Computed values

* magnesiochromite (MgCr2O4): r2SCANh spin moment of Cr 2.44 μB [expt.: ordered moment 2.63 μB (for Cr, 4.2 K)]
* SmCrO3 in Pnma: vdW-DF3-opt2 (remark: 4f moments left out) spin moment of Cr 2.21 μB
* As1 Cr1 in Pnma: r2SCAN+D4 spin moment of Cr 2.79 μB, spin moment of As 0.00 μB [expt.: ordered moment 1.7 μB (MnP type, for Cr, double helical order)]
* CrSi in P213: LDA spin moment of Cr 0.00 μB
* CrF3 in R-3c: GGA-PBE spin moment of Cr 2.33 μB [expt.: ordered moment 3 μB (for Cr, 4.2 K)]
* CuCrO2 in R-3m: r²SCAN spin moment of Cr 2.40 μB [expt.: ordered moment 2.8 μB (single crystal, for Cr, 5 K, neutron diffraction)]
* Br3 Cr1 in R-3: revTPSS (remark: it relaxed far from the starting structure) spin moment of Cr 2.78 μB [expt.: ordered moment 2.74 μB (rhombohedral layered, for Cr, 6 K, neutron powder diffraction)]
* Cr2GeC MAX phase: HSE spin moment of Cr 2.37 μB
* Cr5 Ge3 in I4/mcm: RPBE spin moment of Cr 2.15 μB
* A15 Cr3Si: rVV10 spin moment of Cr 0.00 μB
* Cr2AlC MAX phase in P63/mmc: BLYP spin moment of Cr 0.68 μB, spin moment of C 0.03 μB
* spinel ZnCr2Se4: rVV10 spin moment of Cr 2.80 μB [expt.: ordered moment 3.04 μB (for Cr, 1.5 K, powder neutron diffraction)]